cubic Na3SbSe4 (I-43m), at 1.5 GPa | DFT-PBEsol (remark: without LO-TO splitting) | maximum zone-center phonon frequency (no LO-TO splitting): 252 cm-1
Ti3Co5Al4 (Pmm2), (010) biaxial strain, ε = +4.5% | PBEsol+DMFT | max. long-lived d moment (PM state): 0.303 μ_B | maximum equal-time d-shell moment: 1.678 μ_B
C8H5ClN4 (P-1), at 3 GPa | HSE06+D3(BJ) | cell volume per atom: 9.4 A^3/atom
ordered Ta0.4Nb0.6 (I4/mmm), constrained to the Ta2Mo3 lattice | mBEEF | DOS near E_F (about ±0.2 eV): 1.286 states/eV per atom
Ca3BeN2O (P4/mmm) | MACE-MPA-0 (machine-learned potential) | G_H: 54.06 GPa | aggregate Young's modulus Y (VRH): 136.4 GPa | C11: 184.3 GPa | C12: 48.22 GPa | C13: 43.83 GPa | C33: 218.7 GPa
Zr3Ta4C7 (R3m), -1.5% biaxial strain in the (0001) plane | DFT-r2SCAN | cell volume per atom: 11.6 A^3/atom
wurtzite ZnPo, (0001) biaxial strain, ε = +3% | r2SCAN0 | cell volume per atom: 32.7 A^3/atom; vs experimental value: unstrained ZnPo (F-43m): volume = 31.39 Å³/atom (diffraction)
MgRhF6 (R-3) | DFT-HSE06 | calculated band-gap energy: 2.17 eV
Ti5FeZn4 (P4/mmm) | PBEsol+DMFT | calculated band-gap energy: 0.00 eV
CaCdPH (R-3m) | DFT-PBEsol | static dielectric constant κ: 17.3
C8H32N4O16P4 (I-4), at 2 GPa | r2SCAN+D3(BJ) | average electron effective mass: 1.11 m_0
Ga4Al2P3As3 (Pm) | GFN1-xTB (tight binding) (remark: without LO-TO splitting) | maximum zone-center phonon frequency (no LO-TO splitting): 380 cm-1
Na3InCl6 (R3) | SCAN (remark: doubtful) | harmonic mean of the directional hole effective masses: 4.343 m_0
Hf3Nb2C4 (C2/m) | DFT-PBEsol | DOS near E_F (about ±0.2 eV): 0.288 states/eV per atom
In4SiS3 (Fmmm) | v2-sregTM | DOS near E_F (about ±0.4 eV): 0.249 states/eV per atom
CaPbC2O6 (R-3) | DFT-PBEsol (remark: without LO-TO splitting) | maximum zone-center phonon frequency (no LO-TO splitting): 1417 cm-1